## beta-Ge3N4 (P63/m, No. 176)
PBE+D3 results
calculated bandgap energy: 2.20 eV

## Na6PbWO8 (P2, No. 3)
HSE06 results
calculated bandgap energy: 3.23 eV

## W4SSe6Te (Cm), -2.25% biaxial strain in the (100) plane, other dimensions held
r²SCAN results
calculated bandgap energy: 1.04 eV

## ordered ZnS0.5Se0.5 (P3m1, No. 156), 3 GPa
HSE06 results
calculated bandgap energy: 2.64 eV

## Ga3NO3 (P63/m), -1.2% biaxial strain in the (10-10) plane
HSE06@PBE results
calculated bandgap energy: 1.47 eV

## ordered Mg0.5Zn0.5 (P63/mmc, No. 194), ε_biax = -2% in the (0001) plane
LDA results
calculated bandgap energy: 0.00 eV
observed: unstrained Mg0.5Zn0.5 (oP4 (AuCd type), Pmma): band gap = 0 eV (a metal, no gap)

## Na2H2OS (Pm, No. 6), uniaxially strained by +1.6% along [001]
LDA results
calculated bandgap energy: 2.73 eV

## InAlPAs (Pmm2, No. 25), 0.5 GPa
GW (G0W0@PBE) results
calculated bandgap energy: 1.46 eV

## HgTe (P3221, No. 154)
PBEsol results
calculated bandgap energy: 0.40 eV
observed: HgTe (phase not stated): band gap = 0.0 eV (zero-gap material)

## Ba2TiSnO6 (Fm-3m, No. 225), 6 GPa
r²SCAN results
calculated bandgap energy: 3.62 eV

## ordered In0.5Ga0.5Se (P-6m2, No. 187), using the InGaS2 cell parameters
PBE+D3(BJ) results
calculated bandgap energy: 0.75 eV

## In2AlAs3 (P3m1, No. 156), uniaxially strained by -2.4% along [11-20]
B3LYP results
calculated bandgap energy: 1.20 eV

## Ti5B2Si (I4/mcm, No. 140)
r²SCAN results
calculated bandgap energy: 0.00 eV

## PtCuAl3 (P3m1, No. 156)
PBEsol results
calculated bandgap energy: 0.00 eV

## GaBNP (P3m1, No. 156)
r2SCAN+D3(BJ)-ATM results
calculated bandgap energy: 0.76 eV

## CdHg2Zn2Te5 (Imm2, No. 44)
PBEsol results
remark: doubtful: the gap is so narrow that the bands may be crossed or inverted
calculated bandgap energy: 0.10 eV

## In2GaAl3N6 (Cm)
HSE06@PBE results
calculated bandgap energy: 2.55 eV

## BaSr2O3 (P-3m1, No. 164), uniaxially strained by -3% along [0001], zero transverse strain
GW (G0W0@PBE) results
calculated bandgap energy: 4.14 eV

## Au2In6Sn (P-3m1, No. 164), ε_biax = +2.4% in the (0001) plane
LAK results
calculated bandgap energy: 0.00 eV

## CoNiCuAl (I-4m2, No. 119)
LAK results
calculated bandgap energy: 0.00 eV

## Pd8Pb3Si (P-6m2)
PBEsol results
calculated bandgap energy: 0.00 eV

## CdZnS2 (P3m1)
r²SCAN results
calculated bandgap energy: 1.71 eV

## In2PI (P-6m2, No. 187), 1 GPa
HSE06@PBE results
calculated bandgap energy: 0.67 eV

## ZnTlGaO4 (R3m), +2% uniaxial strain along [11-20]
HSE03 results
calculated bandgap energy: 1.51 eV

## rutile MgF2 (P42/mnm)
PW91 results
calculated bandgap energy: 7.10 eV
observed: band gap = 12.0 eV

## MgZnSi2N4 (Pc, No. 7), ε_biax = +1% in the (001) plane
PBE results
calculated bandgap energy: 3.30 eV

## BaSnF4 (P4/nmm), +2% uniaxial strain along [110]
HSE06@PBE results
calculated bandgap energy: 4.30 eV

## Rb3Cl2Br (P-6m2, No. 187), uniaxially strained by -1.2% along [0001]
HSE06@PBE results
calculated bandgap energy: 5.40 eV

## H4NBr (P-43m, No. 215)
HSE06 results
calculated bandgap energy: 5.47 eV

## Ca3Ru2O7 (I4/mmm, No. 139)
PBEsol results
calculated bandgap energy: 0.00 eV

## Li2SrTa2O7 (I4/mmm, No. 139), ε_biax = +2.4% in the (001) plane
HSE03 results
calculated bandgap energy: 3.32 eV
observed: unstrained Li2SrTa2O7 (I4/mmm): band gap = 3.9 eV (powder, diffuse reflectance)

## ordered MoS0.5Se1.5, 2D sheet
PBE0@PBE results
calculated bandgap energy: 2.68 eV